{"compound": "GdLiSe2", "space_group": "R-3m", "method": "DFT (PBEsol)", "volume [Å³/atom]": 22.7}
{"compound": "WVO5", "space_group": "Amm2", "method": "SevenNet-0 (machine-learned potential)", "volume [Å³/atom]": 13.3}
{"compound": "CuPt-ordered In2PAs", "system": "(0001)-plane biaxial strain: +3%", "method": "DFT (PBE)", "volume [Å³/atom]": 29.0}
{"compound": "TiAl2PbO6", "space_group": "Imm2", "method": "DFT (PBE)", "volume [Å³/atom]": 10.6}
{"compound": "AlGa6As7", "space_group": "R3m", "system": "[1-100] axis strained uniaxially by -3%", "method": "PET-OMAD-S (machine-learned potential)", "volume [Å³/atom]": 22.4}
{"compound": "YTiO3", "space_group": "P3m1", "system": "P = 5 GPa", "method": "DFT (PBE)", "volume [Å³/atom]": 11.7, "measured": "YTiO3 (Pnma) at ambient pressure: volume 11.47 Å³/atom (127 K, diffraction)"}
{"compound": "spinel magnesium gallate", "system": "(001)-plane biaxial strain: -2%", "method": "PET-OMAD-S (machine-learned potential)", "volume [Å³/atom]": 10.3}
{"compound": "Ta3Hf2C5", "space_group": "C2/m", "system": "[010] axis strained uniaxially by -3%", "method": "DFT (PBE)", "volume [Å³/atom]": 11.5}
{"compound": "NiCo4Rh2", "space_group": "Imm2", "system": "(100)-plane biaxial strain: -1.6%", "method": "DFT (PBE)", "volume [Å³/atom]": 11.7}
{"compound": "marcasite-type ruthenium diantimonide", "system": "(001)-plane biaxial strain: -2%", "method": "DFT (r2SCAN)", "volume [Å³/atom]": 20.9, "measured": "unstrained RuSb2 (Pnnm): volume 21.05 Å³/atom (diffraction)"}
{"compound": "ZnNi2Tm3", "space_group": "Fd-3m", "method": "DFT (PBE)", "volume [Å³/atom]": 19.2}
{"compound": "HfCo6Ge4Si2", "space_group": "P-6m2", "method": "DFT (PBEsol)", "volume [Å³/atom]": 12.3}
{"compound": "AlPt3", "space_group": "Pm-3m", "method": "MACE-MPA-0 (machine-learned potential)", "volume [Å³/atom]": 15.1}
{"compound": "InAg", "space_group": "P4/mmm", "system": "relaxed from Cmmm", "method": "DFT (r2SCAN)", "volume [Å³/atom]": 20.4}
{"compound": "rhombohedral KNbO3", "space_group": "R3m", "method": "MACE-MPA-0 (machine-learned potential)", "volume [Å³/atom]": 13.7, "measured": "KNbO3 (P4mm): volume 12.98 Å³/atom (diffraction)"}
{"compound": "Sn2SiGeO8", "space_group": "Pmmm", "system": "(001)-plane biaxial strain: +1%", "method": "rigid-ion Morse (force field)", "volume [Å³/atom]": 10.6}
{"compound": "In2TeS", "space_group": "R-3m", "method": "DFT (PBEsol)", "volume [Å³/atom]": 25.2}
{"compound": "Ni5PtFe4", "space_group": "P2/m", "system": "(100)-plane biaxial strain: -1.5%", "method": "EAM (force field)", "volume [Å³/atom]": 11.1}
{"compound": "Al2RuCo", "space_group": "P4/mmm", "method": "DFT (PBE)", "volume [Å³/atom]": 12.7}
{"compound": "HfZrTi2O8", "space_group": "P422", "system": "-4.5% uniaxial strain along [110]", "method": "DFT (r2SCAN)", "volume [Å³/atom]": 10.3}
{"compound": "Nb3TaC2N2", "space_group": "R-3m", "system": "(0001)-plane biaxial strain: +1.6%", "method": "DFT (PBE)", "volume [Å³/atom]": 11.2}
{"compound": "dicobalt germanide (Co2Ge)", "space_group": "P63/mmc", "system": "P = 6 GPa", "method": "DFT (PBEsol)", "volume [Å³/atom]": 10.8}
{"compound": "silicon (Si)", "method": "DFT (PBEsol)", "volume [Å³/atom]": 20.0, "measured": "volume 20.02 Å³/atom (298 K, diffraction)"}
{"compound": "Pt2NiCd", "space_group": "C2/m", "method": "revTPSS", "volume [Å³/atom]": 14.7}